{"formula": "FeCoPdAu", "sg": "Pmmm", "case": "+4.5% shear strain between [001] and [100]", "xc": "SevenNet-l3i5 (machine-learned potential)", "energy relative to the unstrained cell [meV/atom]": 7.936, "shear stress [GPa]": 4.000}
{"formula": "trigonal ReSnS3Se", "sg": "P3m1, no. 156", "xc": "rVV10", "theoretical band gap [eV]": 0.00}
{"formula": "rhombohedral GeMo2SnTe6", "sg": "R3, no. 146", "case": "-1% biaxial strain parallel to (0001)", "xc": "rev-vdW-DF2", "strain normal to the (0001) plane [%]": 1.537}
{"formula": "rhombohedral MgCaO2 (magnesium calcium oxide)", "sg": "R-3m, no. 166", "case": "+1% biaxial strain parallel to (11-20)", "xc": "PBEsol", "hole mass (harmonic mean over directions) [m_e]": 0.858, "energy relative to the unstrained cell [meV/atom]": 1.759, "mean in-plane stress, positive in tension [GPa]": 2.711}
{"formula": "trigonal ordered Sn0.25Si1.75C", "sg": "P3m1, no. 156", "xc": "AM05", "theoretical band gap [eV]": 0.00}
{"formula": "orthorhombic HgCd3Se2Te2", "sg": "Pmm2, no. 25", "case": "-2% biaxial strain parallel to (001)", "xc": "LDA", "lattice constant a [Å]": 4.336, "lattice constant b [Å]": 4.339, "lattice constant c [Å]": 12.74, "density [g/cm³]": 6.587, "mean distance to the nearest neighbour [Å]": 2.673, "shortest distance from Te to its first shell of neighbours [Å]": 2.755}
{"formula": "trigonal Al3AsSb2", "sg": "P3m1, no. 156", "xc": "PBE", "remark": "without LO-TO splitting", "top optical phonon [cm⁻¹]": 344}
{"formula": "tetragonal CoNiCuAl intermetallic", "sg": "P4mm, no. 99", "xc": "MACE-MPA-0 (machine-learned potential)", "elastic constant C11 [GPa]": 150.0, "elastic constant C12 [GPa]": 176.0, "elastic constant C13 [GPa]": 141.4, "elastic constant C33 [GPa]": 192.4, "elastic constant C44 [GPa]": 104.8}
{"formula": "cubic diamond (C)", "xc": "PBE", "bulk modulus [GPa]": 435, "measured": "bulk modulus 420 GPa (diamond, single crystal)"}
{"formula": "Mo", "sg": "Im-3m", "case": "at 8 GPa", "xc": "spline MEAM (force field)", "volume [Å³ per atom]": 15.4, "measured": "Mo (Im-3m) at ambient pressure: volume 15.58 Å³/atom (diffraction)"}
{"formula": "hexagonal TiC (titanium carbide)", "sg": "P6_3/mmc, no. 194", "case": "+2% biaxial strain parallel to (10-10)", "xc": "WC", "density of states within about 0.2 eV of the Fermi level [states/eV per atom]": 0.118}
{"formula": "BN", "case": "sheet", "xc": "WC", "ionization potential [eV]": 6.01}
{"formula": "tetragonal HfTlAlBi2 intermetallic", "sg": "P-4m2, no. 115", "case": "-2.4% biaxial strain parallel to (100)", "xc": "PET-OMAD-S (machine-learned potential)", "energy relative to the unstrained cell [meV/atom]": 6.901, "mean in-plane stress, positive in tension [GPa]": -1.506}
{"formula": "rhombohedral ordered Ta0.4Nb0.6C", "sg": "R-3m, no. 166", "xc": "LDA", "energy of formation [eV per atom]": -0.70}
{"formula": "orthorhombic HfP2S6", "sg": "Fdd2, no. 43", "xc": "MACE-MPA-0 (machine-learned potential)", "lowest optical phonon at the zone centre (negative if imaginary) [cm⁻¹]": 26.44}
{"formula": "monoclinic SnGeSiO6", "sg": "P2, no. 3", "xc": "LDA", "remark": "doubtful", "hole mass (harmonic mean over directions) [m_e]": 2.881}